Calculated properties

compound  space group  case  method  remark  result  experiment
In2AlSb2As(100) slab  No. 44  film thickness 8.8 Å  PBE  -  ionization potential 4.64 eV  -
WMoO6  Amm2  sheet, 2 layers  LDA  doubtful  work function 9.03 eV  -
GeCrTe3  -  neutral Te vacancy in a sheet, 30-atom cell  HSE06  doubtful  calculated widest gap near the Fermi level 0.389 eV; calculated gap between filled and empty levels 0.389 eV  -
AlN(110) slab  No. 216  film thickness 7.7 Å  PBEsol  -  ionization potential 5.53 eV  AlN (P63mc): ionisation energy 9.5 eV (air-exposed epitaxial film, unchanged after sputter and anneal, synchrotron ARUPS)
alpha-quartz GeO2(10-11) slab  -  film thickness 10.5 Å  WC  doubtful: it includes the strain energy of another functional's geometry  surface energy 1.23 J/m²  -
Mo2S3Se  Pm  sheet, 2 layers  r²SCAN+D3(BJ)  -  hole mass (harmonic mean over directions) 1.188 m_e  -
Ta3Nb2C5  No. 166  -  PBE  -  density of states within about 0.4 eV of the Fermi level 0.346 states/eV per atom  -
ScAlO3  No. 161  -  SevenNet-l3i5 (machine-learned potential)  -  bulk modulus 185 GPa  ScAlO3 (Pnma): bulk modulus 218 GPa (isothermal equation of state from diffraction to 5.2 GPa)
NbS2  No. 166  -  PBE+D3(BJ)  -  density of states within about 0.2 eV of the Fermi level 0.563 states/eV per atom; mean Fermi velocity 4.577 10⁵ m/s  -
TaVO5(010) slab  No. 11  film thickness 9.3 Å  HSE06  -  electron affinity 4.78 eV  -
HfTaB2(110) slab  No. 123  film thickness 4.7 Å  r²SCAN  -  mean distance to the nearest neighbour 2.286 Å; distance between the film's outermost nuclei 2.594 Å; shortest distance between two atoms 2.224 Å  -
MgCdSe2  P3m1  (11-20) surface, 6.4 Å film  HSE06@PBE  -  ionization potential 6.50 eV  -
TaWMo  No. 107  substitutional niobium on the tantalum site (Nb_Ta), 1 in every 9 substituted  PBEsol  -  density of states within about 0.4 eV of the Fermi level 0.457 states/eV per atom  -
HfFeGe(10-10) slab  No. 189  film thickness 5.6 Å  PBEsol  -  density of states within about 0.2 eV of the Fermi level 0.742 states/eV per atom; spin polarisation near the Fermi level -38.38 %  -
umangite (Cu3Se2)  -  (100) facet, film thickness 12.5 Å  PET-OMAD-S (machine-learned potential)  -  surface energy 1.15 J/m²  -
AgGaS2  -  (110) film, thickness ≈ 8 Å, indices referred to the ordered cell, Te substituted for the outermost S  LDA  -  electron affinity 4.20 eV  -
beta-Si3N4(0001) slab  No. 176  film thickness 5.9 Å  r²SCAN  -  ionization potential 6.40 eV  -
In2AlAs3(11-20) slab  No. 156  film thickness 8.5 Å  PBE  -  surface energy 0.47 J/m²  -
Ge3Si3N8  No. 146  neutral antisite silicon on the germanium sublattice (Si_Ge), 28-atom simulation cell, with respect to the elemental phases  PBE  -  formation energy -2.46 eV  -
CaZn2AsBi  No. 156  -  PBE  -  lattice constant a 4.403 Å; lattice constant c 7.368 Å; density 6.104 g/cm³; mean distance to the nearest neighbour 2.731 Å; mean distance from Bi to its 4 nearest neighbours 2.774 Å  -
MgAl2N2(11-20) slab  No. 166  film thickness 4.5 Å  HSE06  -  calculated smallest direct gap 0.922 eV  -
PbSnS2(10-10) slab  No. 166  film thickness 7.3 Å  PBEsol  -  ionization potential 5.06 eV  -
In4P3Sb  No. 121  neutral antisite phosphorus on the antimony sublattice (P_Sb), 32-atom simulation cell, with respect to the elemental phases  MACE-MPA-0 (machine-learned potential)  -  formation energy -0.24 eV  -
Al5InP4As2  Cm  -  GFN1-xTB (tight binding)  -  longitudinal speed of sound in a polycrystal 5.679 km/s; transverse speed of sound in a polycrystal 3.021 km/s; elastic Debye temperature 357.3 K  -